Calculations on monoclinic BiSe₂ (space group C2/m) (ε_biax = -0.75% in the (001) plane) with r²SCAN+D3(BJ) yield a hole effective mass (harmonic mean over directions) of 0.246 m_e, a strain energy E_s of 1.058 meV/atom and a mean biaxial stress (tension positive) of -0.778 GPa.
Calculations on YAuOS (space group Cmme) (+2% biaxial strain in the (001) plane) with r²SCAN yield an effective mass of electrons of 0.82 m_e.
Calculations on MnCo2Al (space group Fm-3m) (+1.5% biaxial strain in the (001) plane) with PBEsol yield a calculated band-gap energy of 0.00 eV.
Calculations on tetragonal Au₄InSn₂Sb (space group I4/mmm) with PET-OMat-S (machine-learned potential) (remark: without LO-TO splitting) yield a highest phonon wavenumber at q = 0 (without LO–TO splitting) of 113 cm-1.
Calculations on Ba6Bi3N2 (space group I4/mmm) (+2% uniaxial strain along [110]) with r²SCAN+SOC yield a DOS within ~0.4 eV of E_F of 1.035 states/eV per atom.
Calculations on YFe2S6 (space group P-31m) with optB88-vdW+U+SOC yield a calculated band-gap energy of 0.00 eV.
With r²SCAN+rVV10, we obtain for Li14Mn2O9 (space group P-3) (+1% biaxial strain in the (0001) plane) a maximum local spin moment of 3.972 μ_B, a strain energy E_s of 0.848 meV/atom and a mean biaxial stress (tension positive) of 1.457 GPa.
With OFR2, we obtain for tetragonal IrPtNi₄Al₆ (space group I4mm) a mean atomic volume of 12.5 A^3/atom.
With PBEsol, we obtain for Gd3NbO7 (space group C2221) (+4.5% shear strain between [010] and [100]) a calculated band-gap energy of 2.42 eV.
Calculations on Sr2RuBiO6 (space group Fm-3m) with MVS yield a magnetic moment of 0.30 μ_B/atom.
Calculations on tetragonal Hf₂Co₂Ag (space group P4/mbm) with PET-OMat-S (machine-learned potential) yield a bulk modulus K of 143 GPa.
Calculations on CrB-type MnB (ε_biax = +0.8% in the (010) plane) with PBEsol yield a mean atomic volume of 8.1 A^3/atom. When unstrained MnB (Pnma) is measured, the volume is 8.59 Å³/atom (300 K, diffraction).